According to HSE06 hybrid DFT, CuCl2 (P21/c) has a calculated VBM–CBM gap of 2.40 eV.
In the lab, unstrained BP (phase not stated) shows a band gap of 2.1 eV (indirect, approximate). According to r2SCAN+rVV10, boron monophosphide (BP) (P6$_3$/mmc, hexagonal) ((0001) plane strained biaxially by +1.5%, remaining dimensions unchanged) has a calculated VBM–CBM gap of 0.88 eV.
At the HSE06 hybrid DFT level, Ca$_4$Hf$_3$TiO$_{11}$ (Pm, monoclinic) (remark: doubtful) shows a calculated VBM–CBM gap of 0.78 eV.
According to HSE06 hybrid DFT, InAl$_2$P$_2$As (Imm2, orthorhombic) has a calculated VBM–CBM gap of 2.00 eV.
According to revPBE0, In5C3N (P63mc) (+1.5% biaxial strain in the (10-10) plane) has a calculated VBM–CBM gap of 0.26 eV.
According to PBEsol0, Zr2HfS2Se4 (P3m1) (+1.5% biaxial strain in the (0001) plane) has a calculated VBM–CBM gap of 1.82 eV.
According to DFT (PBEsol), pyrochlore Lu$_2$V$_2$O$_7$ has a calculated VBM–CBM gap of 0.00 eV.
At the optB86b-vdW level, NpGa$_3$ (P4/mmm, tetragonal) (+1.5% strain applied along the [110] axis) (remark: not the ground state) shows a calculated VBM–CBM gap of 0.00 eV.
At the optPBE-vdW level, Hf4Mo (R-3m) shows a calculated VBM–CBM gap of 0.00 eV.
At the HSE06 hybrid DFT level, Sc$_2$Zr$_3$Co$_2$ (C2/m, monoclinic) (at 1.5 GPa) shows a calculated VBM–CBM gap of 0.00 eV.
According to HSE06+D3(BJ), Cu$_2$TiTe$_3$ (P2$_1$/m, monoclinic) (constrained to the Cu$_2$ZrTe$_3$ lattice) has a calculated VBM–CBM gap of 0.55 eV.
According to DFT (PBEsol), LuBiO$_4$ (P2$_1$/c, monoclinic) has a calculated VBM–CBM gap of 0.68 eV.
According to DFT-LDA, HgIn$_2$O$_4$ (Fd$\bar{3}$m, cubic) has a calculated VBM–CBM gap of 0.26 eV.
At the PBEsol+DMFT level, Fe3B (I-42m) (+3% biaxial strain in the (001) plane) shows a calculated VBM–CBM gap of 0.00 eV.
At the HSE06 hybrid DFT level, CrAs2Se6 (R3) (+1.6% biaxial strain in the (0001) plane) shows a calculated VBM–CBM gap of 0.00 eV.
At the r2SCAN+SOC level, Ta$_3$MoN$_2$ (P3m1, trigonal) (+1.5% (0001) biaxial strain) shows a calculated VBM–CBM gap of 0.00 eV.
At the HISS level, C$_{10}$H$_6$B$_2$F$_4$N$_4$ (C2/m, monoclinic) shows a calculated VBM–CBM gap of 5.32 eV.
At the r2SCAN meta-GGA level, CoCu$_2$Al$_4$ (C2/m, monoclinic) shows a calculated VBM–CBM gap of 0.00 eV.
In the lab, unstrained Ni3Sn (P63/mmc) shows a band gap of 0 eV (a metal, no gap). At the HSE06 hybrid DFT level, Cu3Au-type Ni$_3$Sn (+1% (001) biaxial strain) shows a calculated VBM–CBM gap of 0.00 eV.
According to HSE06+D3, CSe2 (R-3c) (at 1 GPa) has a calculated VBM–CBM gap of 2.84 eV.
At the BLYP level, La6PAs5 (C2/m) shows a calculated VBM–CBM gap of 0.00 eV.
According to HSE06 hybrid DFT, SrTiV$_2$O$_8$ (C2/m, monoclinic) has a calculated VBM–CBM gap of 3.83 eV.
According to DSH, NaCu$_2$InTiSe$_4$ (P$\bar{4}$2m, tetragonal) (constrained to the Cu$_2$AgInTiSe$_4$ lattice) has a calculated VBM–CBM gap of 2.28 eV.
According to GLLB-SC, Al2Ga3N3As2 (C2) (-1.5% biaxial strain in the (001) plane) has a calculated VBM–CBM gap of 2.02 eV.
At the HSE06 hybrid DFT level, LaAgGa (P63/mmc) shows a calculated VBM–CBM gap of 0.00 eV.
At the HSE06 hybrid DFT level, ordered Hf$_{0.5}$Ti$_{0.5}$Se$_2$ (C2/m, monoclinic) shows a calculated VBM–CBM gap of 0.49 eV.
According to HSE06 hybrid DFT, Cu$_2$ZnGaTe$_4$ (I$\bar{4}$, tetragonal) (uniaxial [100] strain of +1%, laterally clamped) has a calculated VBM–CBM gap of 0.00 eV.
At the RS-DDH level, Ge$_2$H$_4$O$_2$SSe (Pc, monoclinic) (at 4 GPa) shows a calculated VBM–CBM gap of 3.85 eV.
At the r2SCAN meta-GGA level, ordered Ge$_{0.5}$Si$_{0.5}$O$_2$ (I4$_1$md, tetragonal) (+1.5% (001) biaxial strain) shows a calculated VBM–CBM gap of 3.85 eV.
According to HISS, TaCo$_3$ (P6$_3$/mmc, hexagonal) has a calculated VBM–CBM gap of 0.00 eV.
At the vdW-DF2 level, CaOsFeP2 (I-4m2) (remark: doubtful: it relaxed to a cell whose proportions differ from the given one's by over 8%) shows a calculated VBM–CBM gap of 0.00 eV.
At the HSE06 hybrid DFT level, double perovskite barium magnesium tungstate shows a calculated VBM–CBM gap of 4.37 eV.